Computed values

Crystal	Symmetry	System	Method	Remark	Result	observed
LaLi2BiS4	P2/m	-	PBEsol	-	calculated smallest direct gap 2.171 eV	-
LuAlH6	R-3m	at 6 gigapascals	DD-r2SCANH	-	calculated smallest direct gap 4.031 eV	-
C28H16N2	C2/c	at 1.5 gigapascals	HSE06+D3	-	calculated smallest direct gap 2.188 eV	-
Cd6S2SeTe3	P3m1	+2% uniaxial strain along [0001]	mTASK	-	calculated smallest direct gap 1.487 eV	-
CS14	R-3m	biaxially strained by -1.5% in the (0001) plane	M06-2X	-	calculated smallest direct gap 6.123 eV	-
lithium niobate-type MgTiO3	-	under biaxial strain of +2% in the (0001) plane, other dimensions fixed	HSE06	-	calculated smallest direct gap 5.321 eV; hole mass (harmonic mean over directions) 2.195 m_e; energy relative to the unstrained cell 11.29 meV/atom; mean in-plane stress, positive in tension 8.529 GPa	unstrained MgTiO3 (R-3): band gap 3.7 eV (298 K)
Rn	Im-3m	at 6 gigapascals	HSE06+D3	-	calculated smallest direct gap 5.710 eV	-
Cd4SnSe5	I-4	-	HSE06	-	calculated smallest direct gap 2.109 eV	-
KVCl6	F-43m	+2% uniaxial strain along [111]	rSCAN	-	calculated smallest direct gap 1.054 eV	-
Mg2GeO4	I-42d	-	B3LYP	-	calculated smallest direct gap 5.493 eV	Mg2GeO4 (spinel, Fd-3m): optical gap 5.1 eV (film, spectroscopic ellipsometry)
ZnTa2O6	C2	biaxially strained by -2.4% in the (001) plane	HSE06	-	calculated smallest direct gap 5.809 eV	unstrained ZnTa2O6 (Pbcn): band gap 4.36 eV
rhombohedral Al4C3	R-3m	+3.6% shear strain between [1-100] and [11-20]	LC-ωPBE	-	calculated smallest direct gap 7.917 eV	-
GeBi6Te10	R-3m	-	HSE06+D3(BJ)	-	calculated smallest direct gap 0.955 eV	-
GeSeS	P-4m2	-	SOGGA11-X	-	calculated smallest direct gap 3.050 eV	-
wurtzite-derived BeSiN2	-	-0.8% strain applied along the [010] axis	PBEsol	-	calculated smallest direct gap 5.088 eV	-
Y2Si2O7	Fd-3m	-	HSE06	-	calculated smallest direct gap 6.864 eV	-
LiTaS3	Pnma	biaxially strained by +3% in the (010) plane	CAM-B3LYP	-	calculated smallest direct gap 4.571 eV	-
C22F14	P21/c	biaxially strained by -2% in the (010) plane	r2SCAN+D3(BJ)	-	calculated smallest direct gap 0.551 eV	C22F14 (P21/c): band gap 2.5 eV (film, 10 nm)
Ag2SiO3	P212121	+1.6% strain applied along the [010] axis	vdW-DF3-opt1	-	calculated smallest direct gap 0.730 eV	-
Ag3NbS3Te	R3m	fixed Ag3VS3Te cell	r2SCAN	-	calculated smallest direct gap 1.991 eV	-
C10H10Cl4N2Pt	C2/m	-	HSE06+D3(BJ)	-	calculated smallest direct gap 2.024 eV	-
Sn5SSe3Te	R3m	-	LDA	-	calculated smallest direct gap 0.279 eV	-
Rb2O	R-3m	-	HISS+SOC	doubtful: it relaxed to a cell whose proportions differ from the given one's by over 8%	calculated smallest direct gap 2.506 eV	-
GaAlS3	Cmc21	biaxially strained by -2.25% in the (010) plane	r2SCAN+D3(BJ)	-	calculated smallest direct gap 3.246 eV	-
KNa2VO4	I-42m	-	DD-r2SCANH	-	calculated smallest direct gap 7.682 eV	-
double perovskite LiLa2TaO6	-	[100]–[010] shear strain: +1.2%	DD-RSH-CAM	-	calculated smallest direct gap 6.972 eV	-
Li2Ga2SiS6	Cc	-	PBEsol	-	calculated smallest direct gap 2.413 eV	-
Cs2CuIrCl6	Fm-3m	-	r2SCAN0	-	calculated smallest direct gap 3.120 eV	-
La7YO12	Pm	at 6 gigapascals	vdW-DF	-	calculated smallest direct gap 2.754 eV	-
Sr4Zr4O11	Amm2	-	HSE06	-	calculated smallest direct gap 1.228 eV; median energy of the optical transitions 7.347 eV	-
MgZn3Se3Te	R3m	-	HSE06	-	calculated smallest direct gap 1.669 eV	-
AgCuHgSiS4	I-4	-	LDA	-	calculated smallest direct gap 0.243 eV	-